Calculations on Li2CdSiSe2STe (Cm, #8) (+0.8% (001) biaxial strain) with DFT (PBEsol) yield a volume of 24 Å³ per atom. Calculations on Ag4RhCu (I422) with hybrid DFT (HSE06) yield a volume of 17 Å³ per atom. Calculations on In3Al2N2P3 (R3m, #160) (+1.2% uniaxial strain parallel to [1-100]) with r²SCAN+D4 yield a volume of 19 Å³ per atom. Calculations on Ga5NP4 (I-4, #82) with DFT (PBEsol) yield a volume of 18 Å³ per atom. Calculations on Si3Ge2Sn (P3m1, #156) (-0.8% uniaxial strain parallel to [0001]) with GFN1-xTB (tight binding) yield a volume of 24 Å³ per atom. Calculations on ordered ZrSe1.5Te0.5 (P3m1, #156) with r²SCAN+D3(BJ) yield a volume of 27 Å³ per atom. With DFT (PBEsol), we obtain for famatinite Cu3SbS4 (I-42m, #121) a volume of 19 Å³ per atom. When Cu3SbS4 (I-42m) is measured, the volume is 19.55 Å³/atom (diffraction). With EAM (force field), we obtain for Ti2Ni5Pd (I4/mmm) a volume of 13 Å³ per atom. Calculations on ZnPbP2 (I-42d, #122) with vdW-DF2 yield a volume of 27 Å³ per atom. Calculations on LaRh2SiAs (I4mm) with r²SCAN+SOC yield a volume of 18 Å³ per atom. Calculations on MgAg4Zn2Ga (P4/mmm, #123) with hybrid DFT (HSE06) (remark: doubtful: it relaxed to a cell whose proportions differ from the given one's by over 8%) yield a volume of 17 Å³ per atom. With optPBE-vdW, we obtain for ordered Hf0.5Zr0.5SiO4 (I-4, #82) a volume of 10 Å³ per atom. With PBEsol+D3, we obtain for ordered InP0.75As0.25 (P3m1, #156) a volume of 26 Å³ per atom. Calculations on LiLaSn2O6 (R3, #146) with SevenNet-0+D3(BJ) (machine-learned potential) yield a volume of 13 Å³ per atom. With DFT (r2SCAN), we obtain for Nb5VMo2 (C2) a volume of 17 Å³ per atom. With vdW-DF2, we obtain for antiperovskite Sr3PbO (+1% (110) biaxial strain) a volume of 30 Å³ per atom. In experiments on unstrained Sr3PbO (Pm-3m), the volume is 27.32 Å³/atom (diffraction). With HISS, we obtain for RuPd2Al3 (P4/mmm, #123) a volume of 14 Å³ per atom. Calculations on SrZn2InSi (I4mm, #107) with DFT (r2SCAN) yield a volume of 21 Å³ per atom. With PET-OMat-S (machine-learned potential), we obtain for ordered TiNb0.5Ta1.5N3 (R3, #146) a volume of 11 Å³ per atom. With DFT (PBEsol), we obtain for CaAuZn3 (I4mm, #107) a volume of 19 Å³ per atom. With hybrid DFT (HSE06), we obtain for RbZnAuS2 (Cmme) a volume of 26 Å³ per atom. With PET-OMat-S (machine-learned potential), we obtain for MgCdSeTe (R3m) (at 3 GPa) a volume of 30 Å³ per atom. With SCAN+rVV10, we obtain for D019 Fe3Sn (P63/mmc, #194) (+1.2% (0001) biaxial strain) a volume of 14 Å³ per atom. Measurements on unstrained Fe3Sn (P63/mmc) find a volume of 13.98 Å³/atom (diffraction). Calculations on Sr2Mg4BiSb3 (Amm2) with Hartree-Fock yield a volume of 33 Å³ per atom.